Simulation summary

GGA-PBE gives CaC2-type strontium dicarbide a cell volume per atom of 19.3 Å³ per atom. In the lab, it shows a volume of 19.09 Å³/atom (diffraction). GGA-PBE predicts that hexagonal RbAgTe in P63/mmc has a cell volume per atom of 35.8 Å³ per atom. r²SCAN gives tetragonal CaZr2H7 in I41md a cell volume per atom of 9.9 Å³ per atom. r²SCAN predicts that monoclinic sodium aluminum molybdate in C2/c has a cell volume per atom of 14.0 Å³ per atom. In experiments on NaAlMo2O8 (C2/c), the volume is 14.07 Å³/atom (diffraction). optB86b-vdW gives Pd2SeS3 in Cc a cell volume per atom of 20.6 Å³ per atom. r²SCAN predicts that Pd2PtAg in R-3m has a cell volume per atom of 15.5 Å³ per atom. r²SCAN gives tetragonal BaNiCuP2 in I-4m2 a cell volume per atom of 18.8 Å³ per atom. GGA-PBE gives monoclinic EuPS3 in P21/c a cell volume per atom of 23.7 Å³ per atom. Measurements on it find a volume of 23.32 Å³/atom (diffraction). r²SCAN predicts that Na2CdSe2 in P3m1 has a cell volume per atom of 25.1 Å³ per atom. r²SCAN predicts that monoclinic LiCuO2 in C2/m has a cell volume per atom of 9.3 Å³ per atom. r²SCAN gives trigonal manganese(II) sulfide in P3m1 a cell volume per atom of 21.3 Å³ per atom. As measured, MnS (F-43m) has a volume of 21.95 Å³/atom (diffraction). r2SCAN+rVV10 gives monoclinic RbCuBr2Cl3 in C2/c a cell volume per atom of 28.4 Å³ per atom. HSE predicts that CuNiF6 in P-1 has a cell volume per atom of 11.2 Å³ per atom. GGA-PBE gives hexagonal ScNi2Zn2Ge in P6/mmm a cell volume per atom of 14.8 Å³ per atom. r2SCAN+U predicts that LiMn2BO6 in Fdd2 has a cell volume per atom of 8.6 Å³ per atom. HSE predicts that MgBeH4 in Cmcm has a cell volume per atom of 8.9 Å³ per atom. r²SCAN predicts that hexagonal NpGa2 in P63/mmc has a cell volume per atom of 21.7 Å³ per atom. GGA-PBE predicts that rhombohedral Li6Al in R-3m has a cell volume per atom of 18.1 Å³ per atom. r²SCAN gives Cu3Fe3O8 in R-3m a cell volume per atom of 10.2 Å³ per atom. r2SCAN+U gives FeO in I-4m2 a cell volume per atom of 12.0 Å³ per atom. In experiments on FeO (R-3m), the volume is 10.07 Å³/atom (8 K, diffraction). GGA-PBE predicts that tetragonal W6PdAl3 in P4/mmm has a cell volume per atom of 15.6 Å³ per atom. r²SCAN predicts that Lu2ScRhC4 in C2/m has a cell volume per atom of 12.5 Å³ per atom. r2SCAN+U predicts that orthorhombic CsFeO2 in Ima2 has a cell volume per atom of 18.8 Å³ per atom. r²SCAN gives orthorhombic KBiTi2O6 in Amm2 (no spin) a cell volume per atom of 12.3 Å³ per atom.